Calculated properties

GeBi4Te7 in P-3m1 was studied in r²SCAN+rVV10, where its average volume per atom equals 33.5 Å^3/atom. Within N12, Rh<sub>2</sub>PtSn intermetallic in P4/mmm is found to have an average volume per atom of 15.4 Å^3/atom. LiYRhP in F-43m was studied in r2SCAN meta-GGA, where its average volume per atom equals 15.5 Å^3/atom. As measured, Li2AuGa (F-43m) has a volume of 14.81 Å³/atom (diffraction). Li<sub>2</sub>AuGa intermetallic in F-43m was studied in optB86b-vdW, where its average volume per atom equals 14.8 Å^3/atom. Within PET-OMat-S (machine-learned potential), Cu<sub>2</sub>Ag intermetallic in P4/nmm is found to have an average volume per atom of 14.4 Å^3/atom. Within Stillinger-Weber (force field), zinc mercury sulfide (ZnHg<sub>3</sub>S<sub>4</sub>) in Amm2 is found to have an average volume per atom of 23.7 Å^3/atom. Within HSE06 hybrid DFT, GeSn<sub>2</sub>Te<sub>3</sub> in C2/m is found to have an average volume per atom of 30.1 Å^3/atom. As measured, unstrained ZnGeN2 (Pna21) has a volume of 11.40 Å³/atom (diffraction). chalcopyrite zinc germanium dinitride (-0.5% (001) biaxial strain) was studied in PET-OMat-S+D3(BJ) (machine-learned potential), where its average volume per atom equals 11.4 Å^3/atom.